First-principles data

| Compound | Symmetry | System | Theory | Result | measured |
|---|---|---|---|---|---|
| Ca2SrP2O8 | R-3m | +2.4% uniaxial strain along [0001] | vdW-DF-cx | calculated E_gap 5.43 eV | - |
| ZrRu2 | P63/mmc | at 4.5 GPa | GGA-PBE | average volume per atom 16.3 Å³/atom | ZrRu2 (P63/mmc) at ambient pressure: volume 16.23 Å³/atom (diffraction) |